First-principles data

- anatase TiO2 in I4_1/amd, No. 141: r2SCAN volume 11.4 Å³/atom; vs experiment: volume 11.17 Å³/atom (diffraction)
- CsCl-type AuLu: PBE bulk modulus 96 GPa
- Ba3Nb4O13 in I4/mmm: r2SCAN net magnetic moment 0.00 μB/atom
- Ni2ThSi in R-3m, No. 166: r2SCAN net magnetic moment 0.00 μB/atom
- CsCrOF2 in Cmcm: r2SCAN+rVV10 volume 17.2 Å³/atom
- Be5CN2 in P6_3mc, No. 186: r2SCAN volume 6.8 Å³/atom
- elpasolite-type K2NaGaF6 in Fm-3m: r2SCAN0 net magnetic moment 0.00 μB/atom
- Ta2HfCaO8 in P2, No. 3: r2SCAN formation energy -3.38 eV/atom
- Ti2ThSi2C in Pmmn, No. 59: r2SCAN (remark: the magnetic order is undecided) net magnetic moment 0.00 μB/atom
- CaIn2AsP in P-3m1: r2SCAN+rVV10 volume 25.5 Å³/atom
- SbCl2F in Ama2, No. 40: r2SCAN+D4 volume 26.2 Å³/atom
- Li4Ti3O8 in C2: r2SCAN formation energy -2.92 eV/atom